Calculated properties

| crystal | space group | system | functional | remark | result | lab value |
|---|---|---|---|---|---|---|
| CoPdNi2 | P4/mmm | - | DFT (r2SCAN) | - | min. optical phonon freq. at Γ (imag. as negative) 157.8 1/cm | - |
| MnPd7 | Fm-3m | using the MnFe7 cell parameters | TPSS | - | density of states within about 0.2 eV of the Fermi energy 1.124 states/eV per atom; spin polarisation near the Fermi level -4.35 %; largest local spin magnetic moment μ_spin 3.791 μ_B | - |
| Co4ZrTaSi4 | Cmmm | - | MS-B86bl | - | average volume per atom 13 Å³ per atom | - |
| In4As2PSb | I-4 | - | MS1 | - | average volume per atom 30 Å³ per atom | - |
| ZrSnSSe3 | P3m1 | at 2 GPa | rVV10 | without LO-TO splitting | highest phonon wavenumber at q = 0 (without LO–TO splitting) 293 1/cm | - |
| Ga3PAs2 | Cmc21 | - | hybrid DFT (HSE06) | - | theoretical E_gap 1.7 eV | - |
| TaNb2Rh3 | P4/mmm | - | r2SCAN+rVV10 | - | average volume per atom 15 Å³ per atom | - |
| NaCuInGaTe4 | I-4 | - | DFT (r2SCAN) | without LO-TO splitting | highest phonon wavenumber at q = 0 (without LO–TO splitting) 200 1/cm | - |
| NaAsS2 | R-3m | - | r2SCANh | - | theoretical E_gap 1.8 eV | NaAsS2 (P21/c): band gap = 2.23 eV |
| Al4P3Sb | Amm2 | under uniaxial strain of +2% in the [100] direction, other dimensions fixed | DFT-PBEsol | - | theoretical lowest direct bandgap 0.580 eV | - |
| Ni3Sb | I4/mmm | - | hybrid DFT (HSE06) | - | C13 183.0 GPa; C33 207.6 GPa; C44 87.39 GPa; VRH Poisson's ratio 0.394; speed of sound (longitudinal, polycrystalline) 4.961 km/s; polycrystalline transverse sound velocity 2.079 km/s | - |
| Sr2Cd4AlInSi2 | C2 | - | DFT-PBEsol | without LO-TO splitting | highest phonon wavenumber at q = 0 (without LO–TO splitting) 319 1/cm | - |